B<sub>3</sub>N<sub>2</sub>As (P3m1)
functional: BEEF-vdW
D(E) averaged from about 0.2 eV below to about 0.2 eV above E<sub>F</sub>: 0.083 states/eV per atom

CsTlI2 (R3m)
functional: GGA-PBEsol
V/N: 47 Å^3/atom

Li<sub>2</sub>TlGaTe<sub>4</sub> (I-4)
functional: GGA-PBEsol
Θ<sub>D</sub> (elastic): 148.8 K

NaSbTe2 (R3m)
functional: GGA-PBEsol
enthalpy of formation: -0.4 eV atom⁻¹

Ta<sub>2</sub>VC<sub>3</sub> (P-3m1)
functional: HSE
V/N: 10 Å^3/atom

CaZr<sub>2</sub>Ir<sub>2</sub> (Fmmm)
functional: r²SCAN
lattice parameter a: 6.380 Å
unit-cell edge length b: 6.381 Å
c-axis length: 11.01 Å
density ρ: 8.992 g/cm3
mean NN distance: 2.790 Å
mean nearest-neighbour (NN) distance of zirconium for a coordination number of 4: 2.694 Å

Ba2SeH2 (I4/mmm)
functional: GGA-PBEsol
static dielectric constant ε<sub>0</sub>: 13

AlN (R3m), +1.6% uniaxial strain along [0001], other dimensions held
functional: PBEsol+D3(BJ)
elastic strain energy: 3.476 meV/atom
uniaxial stress (tension positive): 6.670 GPa

NbMoRuPt (Pmmm)
functional: PET-MAD-S 1.6 (machine-learned potential)
enthalpy of formation: -0.3 eV atom⁻¹

kesterite Cu<sub>2</sub>ZnGeSe<sub>4</sub>
functional: TPSSh
computed E<sub>g</sub>: 0.8 eV
measured: band gap = 1.38 eV (powder, diffuse reflectance)

half-Heusler TiPtGe (F-43m), -1% uniaxial strain along [001]
functional: HSE
computed E<sub>g</sub>^dir: 2.593 eV
elastic strain energy: 0.695 meV/atom
uniaxial stress (tension positive): -1.341 GPa

SnHg<sub>2</sub>MgTe<sub>4</sub> (I-4)
functional: r²SCAN
remark: without LO-TO splitting
highest optical phonon frequency at Γ: 226 cm^-1

3R-MoSSe (R3m), at 6 GPa
functional: rev-vdW-DF2
remark: without LO-TO splitting
highest optical phonon frequency at Γ: 440 cm^-1
measured: MoSSe (Janus 2H-type monolayer, P3m1): highest zone-centre phonon = 444 cm⁻¹ (monolayer, 10 K, Raman)

Rb<sub>2</sub>CdZrO<sub>4</sub> (I-4)
functional: r²SCAN
electron band mass: 0.54 m₀

CO<sub>2</sub> (R-3c)
functional: HSE06+D3(BJ)
computed E<sub>g</sub>: 8.4 eV

ordered Zr<sub>4</sub>Zn<sub>0.5</sub>Cd<sub>0.5</sub>Ga (P422)
functional: r²SCAN
enthalpy of formation: -0.3 eV atom⁻¹